| Formula | Symmetry | Case | Functional | Remark | Result | measured |
|---|---|---|---|---|---|---|
| SrPdPt | P4̄m2, no. 115 | 2:2 superlattice | vdW-DF2 | - | density of states within about 0.4 eV of the Fermi level 0.497 states/eV per atom | - |
| In₂PAs | P4̄m2, no. 115 | - | r²SCAN | - | bulk modulus 63 GPa | - |
| Al₂SbAs | P4̄m2, no. 115 | 3:3 superlattice | GGA-PBEsol | - | density 4.004 g/cm³; mean distance to the nearest neighbour 2.555 Å; lattice constant a 4.198 Å; lattice constant c 17.70 Å; mean distance from Sb to its 4 nearest neighbours 2.636 Å; mean distance from As to its 4 nearest neighbours 2.498 Å | - |
| Hf₂CN | P4/nmm, no. 129 | 4:4 superlattice | GGA-PBE | - | volume 12.1 Å³/atom | - |
| face-centered tetragonal indium | - | - | r²SCAN | - | resistivity times mean free path, ρλ (along c) 8.011 10⁻¹⁶ Ω m² | - |
| LaLuY₂O₆ | P3m1, no. 156 | 1:1 superlattice | GGA-PBEsol | doubtful: it includes the strain energy of another functional's geometry | formation energy -3.64 eV/atom | - |
| cubic BaTiO3 | Pm-3m | - | rigid-ion Morse (force field) | - | volume 12.8 Å³/atom | volume 13.61 Å³/atom (diffraction) |
| fcc cobalt | - | - | GGA-PBE | - | volume 10.9 Å³/atom | volume 11.13 Å³/atom (291 K, diffraction) |